According to LDA, a sheet of Bi3SbSe6 has an E$_{vac}$ − E$_{VBM}$ of 6.0 eV.

At the PBEsol level, Hf5CN4 [R-3m] (+2% uniaxial strain along [0001]) shows a mean transverse normal strain of -0.551 %.

According to rVV10, ordered Sn$_{0.5}$Ge$_{0.5}$O [Cm, #8] has an enthalpy of formation of -1.2 eV per atom.

At the PBE+D3(BJ) level, GaTaSe$_4$ [P2/m, #10] shows a unit cell dimension a of 5.857 angstrom, a b lattice parameter of 3.531 angstrom, a cell length c of 6.506 angstrom, a mass density of 6.995 g/cc, an average nearest-neighbour interatomic distance of 2.557 angstrom and a conventional unit-cell parameter β of 91.67 deg.

As measured, Pt (Fm-3m) has a C44 of 76.5 GPa (single crystal, 300 K), a Poisson's ratio of 0.39 (298 K), a longitudinal speed of sound of 4.08 km/s (polycrystal), a transverse speed of sound of 1730 m/s (293 K) and a Debye temperature of 240 K (compiled low-temperature limit). At the PBEsol level, Pt (platinum) shows an elastic stiffness c44 of 77.01 GPa, a VRH Poisson's ratio of 0.394, an aggregate compressional wave velocity V$_P$ of 4.153 km/s, a transverse sound velocity v$_t$ of the polycrystalline aggregate of 1.735 km/s and a Debye characteristic temperature from elastic data of 236.7 K.

Measurements on TiHfO4 (orthorhombic alpha-PbO2 type, disordered, Pbcn) find a formation enthalpy of -2034 kJ/mol (powder, 298 K, oxide-melt solution calorimetry with tabulated oxide enthalpies). At the MACE-MPA-0 (machine-learned potential) level, TiHfO4 [Pmma] shows an enthalpy of formation of -3.3 eV per atom.

At the PET-OMAD-S (machine-learned potential) level, Pt$_3$Cd$_3$Ge$_2$ [Pmm2, #25] (remark: doubtful: it relaxed to a cell whose proportions differ from the given one's by over 8%) shows an enthalpy of formation of -0.1 eV per atom.

According to r2SCAN, HgZnTe2 [R3m] (remark: doubtful: it includes the strain energy of another functional's geometry) has an enthalpy of formation of -0.4 eV per atom.

At the PBE level, B2 YRh [Pm-3m, #221] shows an aggregate compressional wave velocity V$_P$ of 4.457 km/s, a transverse sound velocity v$_t$ of the polycrystalline aggregate of 2.115 km/s and a Debye characteristic temperature from elastic data of 260.1 K.

According to r2SCAN, orthorhombic CsRbPdIBr5 [No. 44] (+3% shear strain between [010] and [100]) has a calculated energy band gap of 0.4 eV.

According to LDA, ordered Mg$_{0.75}$Cd$_{0.125}$Zn$_{0.125}$Se [Cmmm, #65] ((100) in-plane biaxial strain of -0.5%) (remark: doubtful: the gap is so narrow that the bands may be inverted) has an average electron effective mass of 0.24 m₀.

As measured, unstrained WN (P-6m2) has a volume of 10.23 Å³/atom (diffraction). According to PBEsol, WN (tungsten mononitride) [P6$_3$mc, #186] ((0001) in-plane biaxial strain of +2%) has an average volume per atom of 12 Å^3/atom.

According to r2SCAN, Cr2OTeI2 [Pmm2] has a density of states within about 0.2 eV of the Fermi energy of 0.456 states/eV per atom, a spin polarization near E$_F$ of 84.17 % and a largest local magnetic moment (spin contribution) of 3.536 μ_B.

According to PBEsol, ordered ZnS$_{0.5}$Te$_{0.5}$ [R3m, #160] ((0001) in-plane biaxial strain of -0.8%) has a wavenumber of the lowest-lying optical phonon at the Brillouin zone centre (negative if imaginary) of 50.43 1/cm.

At the r2SCAN level, zinc-blende beryllium selenide shows a Voigt–Reuss–Hill shear modulus of 56.38 GPa, a modulus of elasticity (Hill average) of 137.0 GPa, an elastic stiffness c11 of 134.5 GPa, an elastic stiffness c12 of 53.04 GPa and an elastic stiffness c44 of 70.09 GPa.

At the PBEsol level, MgScGe$_2$ [Amm2, #38] ((001) in-plane biaxial strain of -0.8%) shows an average volume per atom of 19 Å^3/atom.

At the HSE06 level, Be$_2$YN$_2$Cl [P-6m2, #187] (using the Be$_2$ScN$_2$Cl cell parameters) shows a calculated lowest direct bandgap of 2.407 eV.

According to HSE06, Mo2S2SeTe [P3m1] (-1% uniaxial strain along [11-20]) has a calculated energy band gap of 0.7 eV.

According to PBE, BaAl$_2$SnO$_6$ [P4/mmm, #123] (remark: doubtful: it includes the strain energy of another functional's geometry) has an enthalpy of formation of -2.2 eV per atom.

At the r2SCAN level, inverse perovskite Sc$_3$AlC (remark: doubtful) shows a density of states within about 0.2 eV of the Fermi energy of 0.129 states/eV per atom.

According to PBEsol, orthorhombic NaScHf2O6 [Pmm2, no. 25] (on the lattice of NaLuHf2O6) has an average electron effective mass of 0.79 m₀.

At the r2SCAN level, ordered Ga$_{0.5}$Al$_{0.5}$As [Cm, #8] ((001) in-plane biaxial strain of +1%) shows a calculated lowest direct bandgap of 1.215 eV.

According to LDA+U, ordered Cd$_{1.5}$Mg$_{0.5}$GeO$_3$ [P4mm, #99] (using the Cd$_3$Sn$_2$MgO$_6$ cell parameters) (remark: doubtful) has a density of states within about 0.4 eV of the Fermi energy of 0.104 states/eV per atom.

At the PET-OMAD-S (machine-learned potential) level, K4Sb3Br3 [Cm] (remark: without LO-TO splitting) shows a maximum zone-center phonon frequency (no LO-TO splitting) of 201 1/cm.

According to PBEsol, Nb$_2$TaCo$_3$ [Cm, #8] has a mass density of 10.85 g/cc, an average nearest-neighbour interatomic distance of 2.490 angstrom, a unit cell dimension a of 11.95 angstrom, a b lattice parameter of 3.394 angstrom, a cell length c of 8.206 angstrom and a conventional unit-cell parameter β of 91.72 deg.

When unstrained CuO (C2/c) is measured, the Young's modulus is 125 GPa (polycrystal, measured elastic data extrapolated to full density) and the Poisson's ratio is 0.31 (polycrystal, measured elastic data extrapolated to full density). At the PBE level, NaCl-type copper monoxide (using the NiO cell parameters) (remark: doubtful) shows a density of states within about 0.2 eV of the Fermi energy of 0.741 states/eV per atom, a modulus of elasticity (Hill average) of 112.0 GPa, an elastic stiffness c11 of 240.8 GPa, an elastic stiffness c12 of 181.0 GPa, a VRH Poisson's ratio of 0.407 and an aggregate compressional wave velocity V$_P$ of 5.996 km/s.

In experiments on AlAs (zinc blende, F-43m), the highest zone-centre phonon is 363 cm⁻¹ (Raman). According to LDA, rock-salt aluminium arsenide (remark: without LO-TO splitting) has a maximum zone-center phonon frequency (no LO-TO splitting) of 196 1/cm.

According to PBEsol, ordered GaP$_{0.5}$As$_{0.5}$ [P3m1, #156] ((0001) in-plane biaxial strain of +1.6%) (remark: without LO-TO splitting) has a maximum zone-center phonon frequency (no LO-TO splitting) of 345 1/cm.

According to PBE, ordered Sn$_{0.125}$Si$_{0.375}$Ge$_{0.5}$ [P-43m, #215] ((001) in-plane biaxial strain of -2%) has a total energy per atom referenced to zero strain of 7.735 meV per atom and an average in-plane stress (tensile positive) of -2.661 GPa.

At the LAK level, HfNb2Mo3N6 [P-6m2] (P-6m2 order with 33% unlike pairs) shows a density of states within about 0.4 eV of the Fermi energy of 0.436 states/eV per atom.

According to PET-OMAD-S (machine-learned potential), MoW$_2$NbC$_4$ [Pmm2, #25] (at 5 GPa) has an average volume per atom of 10 Å^3/atom.

At the PET-OMat-S (machine-learned potential) level, WTiN$_2$ [P3m1, #156] shows an enthalpy of formation of -1.0 eV per atom.